Q: What does scattering in proportion to the density of states in r2SCAN with spin-orbit coupling give for CaSb2Te4 [R-3m] (temperature: 300, doping: 20)?
A: The Seebeck coefficient with 10²⁰ electrons per cm³ at 300 K, with scattering in proportion to the density of states is 7 μV/K and the Seebeck coefficient with 10²⁰ holes per cm³ at 300 K, with scattering in proportion to the density of states is 18 μV/K.

Q: What does r2SCAN meta-GGA give for the (010) surface of Zn12ScZrTi4O7N11 [Pc]?
A: The adsorption energy of whole CH4 in r2SCAN is -0.37 eV.

Task: estimate the r2SCAN meta-GGA result for Be2Si2As3P [C2].
Answer: net moment 0.00 μB/atom

Q: What does r2SCAN+rVV10 give for Pt7AuSb16 [P-1]?
A: The energy of formation is -0.47 eV/atom.

Q: What does HSE06 hybrid DFT give for In2SbAs [P2_12_12_1]?
A: The calculated least direct gap is 0.48 eV and the calculated band gap with spin-orbit coupling is 0.31 eV.
Measurements on InAs0.50Sb0.50 (alloy, zinc blende, F-43m) find a band gap of 0.11 eV (film, 5 K, magneto-infrared transmission).

Q: What does HSE06 hybrid DFT give for Ca4Nb2O9 [P2_1/c]?
A: The calculated band gap is 4.61 eV.

Q: What does r2SCAN+U give for LuBi2O4Cl [P4/mmm]?
A: The shear modulus is 43 GPa and the Young's modulus is 110 GPa.

Q: What does r2SCAN+U give for BaV10O15 [Cmce]?
A: The energy of formation is -2.56 eV/atom.

Q: What does r2SCAN+rVV10 give for the (100) surface of InAlSb2 [Pmc21]?
A: The surface energy is 0.58 J/m2.

Q: What does GW (G0W0@r2SCAN) give for LaLuS3 [Pnma] (start: r²SCAN)?
A: The calculated band gap is 4.01 eV.

Task: estimate the r2SCAN+rVV10 result for MgSi4C4O [P-3m1].
Answer: energy of formation -0.82 eV/atom

Task: estimate the r2SCAN meta-GGA result for a (010)-oriented surface of Co3BeSi2 [Cmmm].
Answer: work function 4.93 eV

Task: estimate the r2SCAN meta-GGA result for RaSrWO5 [Pnma].
Answer: calculated band gap 3.16 eV

Task: estimate the r2SCAN+D4 result for HfMo6S14I4Br2Cl6 [C2].
Answer: net moment 0.00 μB/atom

Q: What does r2SCAN+rVV10 give for Zn3Al2Sb2Te3 [C2]?
A: The energy of formation is -0.39 eV/atom.

Task: estimate the r2SCAN, against HSE06's band edges result for H_i in Pb3Ge2Se6 [R-3c].
Answer: defect's donor level, below the conduction-band bottom 0.18 eV, defect's acceptor level, above the valence-band top 1.16 eV, defect's deepest level, from the nearer band edge 0.18 eV and formation energy of interstitial H⁺ at the valence-band top, from H2 gas 0.24 eV

Task: estimate the r2SCAN meta-GGA result for V17S32 [P1].
Answer: volume 18.2 Å³/atom

Q: What does HSE06 hybrid DFT give for Cu2GaAlO4 [Pc]?
A: The calculated least direct gap is 1.47 eV, the calculated band gap with spin-orbit coupling is 1.41 eV, the density is 5.19 g/cm³ and the energy above competing phases is 145 meV/atom.
Experimentally, CuAl0.5Ga0.5O2 (alloy, R-3m) has a band gap of 2.84 eV (optical absorption).

Q: What does r2SCAN meta-GGA give for LiIrTeO6 [P-31c]?
A: The volume is 11.7 Å³/atom.

Q: What does r2SCAN+rVV10 give for a (019)-oriented surface of Ni2Mn2Th5N9 [Immm]?
A: The work function is 3.55 eV.

Q: What does HSE06 hybrid DFT give for MgZn3As4 [P2_1]?
A: The calculated band gap is 0.86 eV.

Task: estimate the r2SCAN+rVV10 result for neutral Vac_S in CaPb2S3 [Immm] (S-rich).
Answer: defect formation energy 3.14 eV

Task: estimate the HSE06, as a correction to r2SCAN+rVV10 result for a (001)-oriented surface of GeAsS3F [C2/m] (remark: about 2.6 eV less on a face of like energy).
Answer: ionisation energy by HSE06 at the most stable face 8.24 eV and electron affinity by HSE06 5.30 eV

Task: estimate the DFT (PBEsol) result for VPtB3 [Cmcm].
Answer: bulk modulus 298 GPa

Task: estimate the an optimally tuned hybrid with spin-orbit coupling result for BaGa2Te4 [I422].
Answer: calculated band gap 1.19 eV

Q: What does r2SCAN meta-GGA give for Zn8Co15ScS32 [R-3m]?
A: The calculated band gap is 0.79 eV.

Q: What does HSE06 hybrid DFT give for BaSr3Te2Se2 [R3m]?
A: The calculated band gap is 2.47 eV.

Task: estimate the r2SCAN+rVV10 result for Ru3BiSb5 [Pmn2_1].
Answer: density 9.54 g/cm³, energy above competing phases 15 meV/atom and cohesive energy 4.30 eV/atom

Q: What does optB86b-vdW give for Ga3AlO4F4 [C2]?
A: The energy of formation is -2.57 eV/atom.

Q: What does r2SCAN meta-GGA give for K3PtO4 [C2/m]?
A: The calculated least direct gap is 1.01 eV.

Task: estimate the HSE06 hybrid DFT result for Bi3GeVMoO12 [P2].
Answer: calculated band gap 2.99 eV

Task: estimate the r2SCAN meta-GGA result for a (01-12)-oriented surface of Zr3Pt4 [R-3].
Answer: surface energy 1.81 J/m2